Simulation summary

Eu3Sb4S9 [Pnma] by r2SCAN0 → lattice constant a 16.562 Å, b 3.955 Å, c 24.262 Å; vs expt.: a = 16.495, b = 4.031, c = 23.843 Å (diffraction, on the paper's own axes)
PGO [P3] by DFT (r2SCAN) → atomisation energy per atom 4.57 eV per atom
AlB2-type chromium diboride by DFT (r2SCAN) (remark: in its own antiferromagnetic order) → magnetic moment per atom 0.00 μB/atom
Re2Al [I4/mmm] by DFT (PBE) → cell volume per atom 14.5 Å³ per atom
defect chalcopyrite zinc indium telluride, structure from r2SCAN with the rVV10 vdW correction by GLLB-SC → calculated min. direct gap 1.67 eV; vs expt.: smallest direct gap 1.87 eV (reflectivity)
Mg7Si4O16H2 [C2] by SCAN → bulk elastic modulus 150 GPa; vs expt.: Mg1.75SiH0.5O4 (alloy, hydrous wadsleyite, Imma): bulk modulus 153 GPa (single crystal, isothermal, K' fixed at 4, high-pressure X-ray diffraction)
cubic Laves phase Co2Ta by RPBE → lattice constant a 6.771 Å; vs expt.: a = 6.752 Å (C15)
yttrium hypocarbide electride [R-3m] by HSEsol → cell volume per atom 22.6 Å³ per atom; vs expt.: volume 22.71 Å³/atom (diffraction)
Al3Ni2Ce [P6/mmm] by DFT-LDA → spin moment at the Ce site 0.00 Bohr magnetons
orthorhombic perovskite neodymium scandium oxide by vdW-DF2 (remark: 4f levels left out) → calculated min. direct gap 4.20 eV; vs expt.: NdScO3 (Pnma): band gap 5.52 eV (film, ellipsometry)
potassium monoferrite [Pbca] by BLYP → cell volume per atom 16.6 Å³ per atom; vs expt.: volume 15.55 Å³/atom (diffraction)
rutile manganese difluoride by B3LYP → ω_max(Γ) with LO-TO splitting 476 cm⁻¹
yttrium tritelluride [Cmcm] by r2SCAN+rVV10 → P-wave velocity 3.48 km/s, speed of sound (shear) 1.94 km/s, Debye temperature T_D 198 K; vs expt.: Debye temperature 183.8 K (single crystal, calorimetric, relaxation calorimetry)
rocksalt magnesia, geometry optimized with r2SCAN by HSE06 with spin-orbit coupling → calculated min. direct gap 6.53 eV; vs expt.: band gap 7.8 eV (rock-salt, approximate)
Pb7O4(BO3)Br3 [C2/c] by r2SCAN+rVV10 → ΔE_f -1.48 eV per atom
delafossite palladium cobalt oxide by PBE+U → elastic stiffness c33 544 GPa, elastic stiffness c44 59.6 GPa, elastic stiffness c66 98.0 GPa